DFT results

crystal, symmetry, theory, remark, result, expt.
TlSO₅H, P1, HSE06, -, calculated E_gap 3.1 eV, -
CuSc₄S₂, Cmcm, r2SCAN, -, ε_2 at 0.5 eV excluding the intraband (Drude) term 45; ε_2 at 0.75 eV excluding the intraband (Drude) term 34; ε_2 at 1 eV excluding the intraband (Drude) term 31; ε_2 at 1.25 eV excluding the intraband (Drude) term 22; ε_2 at 1.5 eV excluding the intraband (Drude) term 17; ε_2 at 2 eV excluding the intraband (Drude) term 11, -
GaPdRh₂Sc₄, R3̄m, r2SCAN, -, unscreened free-carrier plasma energy ħω_p 4.88 eV; minimum Drude plasma frequency over polarization directions 4.65 eV; lowest plasmon excitation energy 13.00 eV; −ε_1/ε_2 at 633 nm 0.30; solar absorptivity of the opaque material 41 %; visible light transmittance of a 10 nm film 50 %, -
GaNiMg₂, P6₃/mmc, r2SCAN, -, intensity reflection coefficient at 450 nm 48 %; intensity reflection coefficient at 550 nm 58 %; intensity reflection coefficient at 633 nm 65 %; intensity reflection coefficient at 650 nm 65 %, -
Sn₂CuBaSe₄, Cmcm, r2SCAN+rVV10, -, unscreened free-carrier plasma energy ħω_p 2.27 eV; minimum Drude plasma frequency over polarization directions 1.91 eV; lowest plasmon excitation energy 13.59 eV; solar absorptivity of the opaque material 65 %; visible light transmittance of a 10 nm film 42 %; width of the hyperbolic frequency range 0.00 eV, -
CsNa2BiCl6, R3, r2SCAN+rVV10 shifted to the HSE06 gap, -, ordinary index n_o at 589 nm (E ⊥ c) 1.84; refractive index along the c axis at 589 nm 1.83, -
TaCuRb₂S₄, Fddd, r2SCAN+rVV10, -, cell volume per atom 27 Å^3/atom, volume 28.19 Å³/atom (diffraction)
Zn₄Pt₂Ca₃, C2/m, r2SCAN, "metallic, and in good metals electrons carry most of the heat", B/G ratio 2.85; longitudinal sound velocity 3.35 km/s; sound velocity v_T (shear mode) 1.63 km/s; average sound velocity 1.84 km/s; Debye temp. 199 K; minimum phonon thermal conductivity 0.49 W/m-K, -
FeCo, P-3m1, r2SCAN, -, g(E_F) 0.42 per eV per atom, -
Ni8GeSi2, Immm, r2SCAN, -, CIELAB lightness L* 82; color coordinate a* 0.00; colour coordinate b* 12; C* value in CIELAB color space 12, -
HgSmCsTe₃, Cmcm, r2SCAN+rVV10, 4f levels left out, hull distance 0.0 meV per atom; mass density 6.43 g/cm3; ΔH_f (incl. SOC) -1.200 eV per atom, -
K₂As₂P, Fmmm, r2SCAN+rVV10, -, per-atom electron population of the occupied P(3p) states 3.8; P 3p-band center vs. VBM (occupied states) -3.12 eV, -